DFT results

the barium nickel tin antimonide BaNiSn2Sb in I4mm was studied in DFT-r2SCAN, where its resistivity at 300 K of a square wire 8 nm wide in r2SCAN equals 32.5 μΩ cm.
Zn2Ga in P-6m2 was studied in DFT-r2SCAN, where its net magnetic moment equals 0.00 μB per atom.
lanthanum monobromide in P63/mmc was studied in r2SCAN+rVV10, where its spin polarisation of the current, negative for the minority spin equals 0.0 %.
the nickel tin selenide NiSnSe in Pca21 was studied in r2SCAN+rVV10, where its density equals 7.75 g/cm³, its cohesive energy equals 4.08 eV/atom and its states at Fermi level equals 0.123 per eV per atom.
Within DFT-r2SCAN, scheelite strontium tungstate in I41/a is found to have a highest vibration at Γ, without the longitudinal shift of 933 cm⁻¹, a strongest Raman line between 700 and 1400 cm⁻¹ of 931 cm⁻¹, a scattering efficiency of the strongest Raman line between 700 and 1400 cm⁻¹ of 241.8 10⁻⁹ per cm and steradian, a scattering efficiency of all the Raman lines between 700 and 1400 cm⁻¹, longitudinal ones aside of 287.7 10⁻⁹ per cm and steradian and a share of the strongest Raman line between 700 and 1400 cm⁻¹ in the spectrum's area of 37 %. In the lab, SrWO4 (I41/a) shows a highest zone-centre phonon of 921 cm⁻¹ (room-temperature Raman scattering).
Within DFT-PBE, tantalum diantimonide in C2/m (wavelength: 633, thickness: 10) is found to have a chroma C* of 1, a share of sunlight that a flat surface absorbs of 49 %, a transmittance of daylight through a film 10 nm thick of 17 %, a width of the hyperbolic range of photon energy of 0.00 eV and a contrast of the reflectance between polarisations at 633 nm of 10 points.
LiScO2 in I41/amd was studied in DFT-r2SCAN, where its calculated least direct gap equals 4.54 eV.
Within r2SCAN+rVV10, silver(II) oxide in Cccm is found to have a width of the clear window above the lowest plasmon of 0.28 eV, a width of the hyperbolic range of photon energy of 0.33 eV, a chroma C* of 19, a lightness L* of 56, a redness a* of -8 and a yellowness b* of -17.